Simulation summary

* α-SrTa2O6, Sr-site K, 1 in 4: evGW0@r2SCAN computed maximum bandgap in the neighbourhood of the Fermi energy 3.212 eV, computed ε(lowest unoccupied) − ε(highest occupied) 1.466 eV; vs expt.: undoped SrTa2O6 (Pnma): band gap = 4.4 eV (powder, diffuse-reflection absorption spectroscopy)
* monoclinic GaAl7P7As (Cm), Al-site Si (site 5 of 7), 7.14% Si: PBEsol computed maximum bandgap in the neighbourhood of the Fermi energy 1.209 eV, computed ε(lowest unoccupied) − ε(highest occupied) 0.000 eV
* rhombohedral Na2TiTeO6 (R3), neutral Ti vacancy, 40-atom cell: HSE06 computed maximum bandgap in the neighbourhood of the Fermi energy 1.471 eV, computed ε(lowest unoccupied) − ε(highest occupied) 0.382 eV, net spin magnetization integrated over the cell 4 μ_B, maximum spin magnetic moment on a single atom 0.672 μ_B
* In6GaP3As4 (R3m): r2SCANh computed maximum bandgap in the neighbourhood of the Fermi energy 0.820 eV, computed ε(lowest unoccupied) − ε(highest occupied) 0.820 eV